[r2SCAN] KLiZnO2 (C2/m): calculated band gap = 2.87 eV
[HSE06] Li4ZrTiN4 (Pmm2): calculated band gap = 2.67 eV
[r2SCANh] ordered Ga0.5Al0.5As (R3m, rhombohedral): calculated band gap = 2.00 eV
[HSE06] ZnGeN2 (P-42c, tetragonal): calculated band gap = 2.66 eV; vs measured: ZnGeN2 (Pna21): band gap 3.2 eV (powder, diffuse reflectance at room temperature)
[HSE06] Ba3PdSe5 (P2_1/m, monoclinic): calculated band gap = 1.43 eV
[HSE06] LiFe2F6 (P321, trigonal): calculated band gap = 1.69 eV
[r2SCAN+rVV10] Na2RuNbO6 (P2_1/c, monoclinic): calculated band gap = 0.05 eV
[HSE06] KTaS2 (P6_3/mmc, hexagonal): calculated band gap = 1.25 eV